Simulation summary

Measurements on unstrained CuF2 (P21/c) find a volume of 11.45 Å³/atom (diffraction). Calculations on CuF2 (space group P42/mnm) (+2.4% biaxial strain in the (001) plane) with MACE-MPA-0 (machine-learned potential) yield a volume of 12.0 Å³/atom.
Calculations on Ti5Nb (space group Pmm2) (-3% biaxial strain in the (001) plane) with PBEsol yield a volume of 16.1 Å³/atom.
Calculations on hexagonal IrCuAl₂ (space group No. 186) (+2.4% uniaxial strain parallel to [1-100]) with PBEsol yield a volume of 14.6 Å³/atom.
With PBEsol, we obtain for monoclinic Sc₄InBN₆ (space group No. 8) an average electron effective mass of 0.64 m_0.
Calculations on cubic AgAu₂In (space group No. 216) with RPBE yield a formation enthalpy of -0.09 eV/atom.
Calculations on a 2D slab of GaSe with r²SCAN yield a calculated direct gap E_g,dir of 2.573 eV.
Calculations on MgW2 (space group Fd-3m) with PET-OMAD-S (machine-learned potential) yield a formation enthalpy of 0.50 eV/atom.
With PET-OMAD-S (machine-learned potential), we obtain for tetragonal WTeO₆ (space group No. 99) a volume of 14.3 Å³/atom.
With MACE-MPA-0 (machine-learned potential), we obtain for orthorhombic WCoPtNi (space group No. 47) (+1.6% biaxial strain in (001), no Poisson relaxation) a strain energy per atom of 11.23 meV atom⁻¹ and an average of the two in-plane principal stresses (tension taken as positive) of 8.121 GPa.
Calculations on orthorhombic Ag₃In₅ (space group No. 38) with PBEsol (remark: doubtful) yield a DOS within ~0.2 eV of E_F of 0.296 states/eV per atom.
Calculations on orthorhombic ordered Ga₀.₇₅Al₀.₂₅N (space group No. 26) (-3% uniaxial strain parallel to [100]) with PBE yield a volume of 11.3 Å³/atom.
With PBE, we obtain for tetragonal ordered Mg₀.₅Zn₂.₅As₂ (space group No. 111) a unit-cell parameter a of 6.020 Å, a lattice parameter c of 5.939 Å, a volumetric mass density of 5.022 g/cm³ and an average nearest-neighbor distance of 2.575 Å.
With vdW-DF2, we obtain for MgCoO2 (space group P3m1) (remark: not the ground state) a net magnetization of 0.74 Bohr magnetons per atom.
With MACE-MPA-0 (machine-learned potential), we obtain for hexagonal Co₄InBi (space group No. 187) a compression modulus of 119 GPa.
Calculations on rhombohedral Na₄Tl₂CSe (space group No. 166) with MACE-MPA-0 (machine-learned potential) yield a formation enthalpy of 0.15 eV/atom.
With PBE+D3(BJ), we obtain for InGaTe2 (space group P63mc) a formation enthalpy of -0.28 eV/atom.
Calculations on orthorhombic Tl₆SiGeF₁₄ (space group No. 65) (at 1.5 GPa) with LAK yield an average electron effective mass of 0.49 m_0.
With PET-OMat-S (machine-learned potential), we obtain for monoclinic Co₄Ni₄Si₃Ge (space group No. 6) (+1% uniaxial strain parallel to [010]) a volume of 11.1 Å³/atom.
Calculations on a 2D slab of SbNbTe₄ (+3% in-plane uniaxial strain perpendicular to the shortest lattice vector) with PBEsol yield a DOS within ~0.2 eV of E_F of 0.698 states/eV per atom and a 2D uniaxial stress σ (positive in tension) of 1.030 N/m.
In the lab, SiC (R3m) shows a = 3.08, c = 129 Å (51R) and a density of 3.218 g/cm³ (51R, 300 K). With PBEsol, we obtain for 51R-SiC a unit-cell parameter a of 3.079 Å, a lattice parameter c of 128.4 Å, a volumetric mass density of 3.221 g/cm³, an average nearest-neighbor distance of 1.885 Å and a d_min(Si–any atom) of 1.884 Å.
With PBE, we obtain for lithium niobite (LiNbO₂) (-1% equibiaxial strain in (0001)) an ε_s of 15.1.
When Ni2Ge (Pnma) is measured, the formation enthalpy is -110.1 kJ/mol. With WC, we obtain for Co2Si-type Ni₂Ge (remark: doubtful: it includes the strain energy of another functional's geometry) a formation enthalpy of -0.34 eV/atom.
Calculations on ilmenite-type ZnSnO3 (space group R-3) (+1% biaxial strain in the (10-10) plane) with rigid-ion Morse (force field) yield a volume of 11.4 Å³/atom.
Calculations on Pd5CuSn2 (space group Pmm2) with PBEsol yield a formation enthalpy of -0.47 eV/atom.